Computed values

Q: What does GGA-PBEsol give for a two-dimensional crystal of BiSbSeTe2 (uniaxial ε = -3% along the shortest lattice translation)?
A: The orientationally averaged effective hole mass (harmonic average) is 0.342 m_e, the strain energy E_s is 5.651 meV/atom and the uniaxial stress (tension positive) is -1.996 N/m.

Task: estimate the DFT-LDA result for CaCdF4 in No. 166 (remark: doubtful).
Answer: orientationally averaged effective hole mass (harmonic average) 3.724 m_e

Task: estimate the GFN1-xTB (tight binding) result for 3R-MoS2 in R3m (remark: doubtful: it relaxed to a cell whose proportions differ from the given one's by over 8%).
Answer: orientationally averaged effective hole mass (harmonic average) 0.993 m_e
In the lab, MoS2 (2H, P63/mmc) shows a hole mass of 0.8 m_e (in the basal plane, 20 K, ARPES).

Task: estimate the r2SCAN meta-GGA result for Pb2ZrSnO6 in Pmm2 (remark: doubtful).
Answer: orientationally averaged effective hole mass (harmonic average) 1.039 m_e